Simulation summary

Mg_In (site 3 of 3) in In3N2P (Cmc21, #36) (1-in-12 replacement) was studied in r2SCAN, where its substitution energy equals -0.61 eV. Al3AuY3Ge2 (P-62m, #189) was studied in PBEsol, where its volume equals 19.8 Å^3/atom. Sn_Nb in MoNb2Ti (Fm-3m, #225) (1-in-32 replacement) was studied in rMS-RPBEl, where its density of states within about 0.4 eV of the Fermi energy equals 1.317 states/eV per atom. Within LDA, GeTe2 (I-42d, #122) (remark: doubtful: it includes the strain energy of another functional's geometry) is found to have a ΔEf of 0.07 eV per atom. The (11-20) surface of CsCrSe2 (R-3m) (9.6 Å film) was studied in PBEsol, where its E_vac − E_VBM equals 3.01 eV. NiZrSi (I4/mmm, #139) was studied in PBEsol, where its volume equals 14.8 Å^3/atom. Sn6Ge5Si (P3m1, #156) was studied in optB86b-vdW, where its density of states within about 0.4 eV of the Fermi energy equals 0.196 states/eV per atom. Within SevenNet-0 (machine-learned potential), ordered Zn2Si0.5Ge0.5O4 (I-4, #82) is found to have a ΔEf of -1.82 eV per atom. A two-dimensional (2D) nanosheet of SnGeSe3 (P-31m, #162) (1L) was studied in LDA, where its density of states within about 0.2 eV of the Fermi energy equals 0.533 states/eV per atom. Within HSEsol, the (101) surface plane of Ti2Ba3O6 (I4/mmm, #139) (film 11.7 angstroms in thickness) is found to have a density of states within about 0.2 eV of the Fermi energy of 0.275 states/eV per atom. Mn_Fe in calcite-type FeBO3 (1-in-8 replacement) was studied in r2SCAN, where its total magnetic moment per cell equals 1 μB and its maximum local spin moment equals 4.112 μB. Within M08-HX, delafossite GaCuO2 is found to have a calculated maximum gap around the Fermi energy of 6.080 eV and a calculated energy of the lowest unoccupied state relative to the highest occupied state of 6.080 eV. In the lab, GaCuO2 (R-3m) shows a band gap of 2.55 eV (powder, optical absorption). Mo_U in UKO3 (Pm-3m, #221) (1-in-7 replacement) was studied in HSE06 (remark: doubtful), where its calculated maximum gap around the Fermi energy equals 1.593 eV. Within r²SCAN+D3(BJ), a sheet of Ta2CrS5Se (Cm) (2 layers) is found to have a cleaving energy of 0.43 J/m^2. V2WO6 (P42/mnm, #136) was studied in PBEsol+DMFT, where its largest persistent d-electron local moment in the paramagnet equals 1.820 μB and its maximum equal-time d-shell moment equals 2.115 μB. ordered Sn0.5Si1.5GeC (Pm, #6) was studied in r2SCAN, where its density of states within about 0.4 eV of the Fermi energy equals 0.063 states/eV per atom. Rh3Co3Mo2 (Pm, #6) was studied in MACE-MPA-0 (machine-learned potential), where its compression modulus equals 262 GPa. The (010) surface of Hg2Zn3Se4Te (Imm2) (6.3 Å film) was studied in HSE06, where its calculated Eg^dir equals 1.339 eV. Within PBEsol, the (001) surface of Ti5MnPt6 (Immm) (17.6 Å film) is found to have an electron work function of 4.50 eV. Within HSE06, neutral Cu_i in Lu2Te3 (R-3, #148) (periodic cell with 30 atoms) is found to have a calculated maximum gap around the Fermi energy of 1.396 eV and a calculated energy of the lowest unoccupied state relative to the highest occupied state of 0.000 eV. The (10-11) surface plane of Zn3Au3Ti (R-3, #148) (film 11.0 angstroms in thickness) was studied in LDA, where its net magnetic moment μ equals 0.00 μB/atom. Within HSEsol, a neutral Ti-on-Sc antisite (site 3 of 3) in Sc5Ti3N8 (R-3m) (32-atom cell) is found to have a density of states within about 0.4 eV of the Fermi energy of 0.217 states/eV per atom. Within r2SCAN, PdRb2F2Cl2 (Cmmm, #65) is found to have a calculated energy of the lowest unoccupied state relative to the highest occupied state of 1.879 eV. In2Cs2As2O (C2/m, #12) was studied in HSEsol, where its calculated bandgap energy equals 1.56 eV.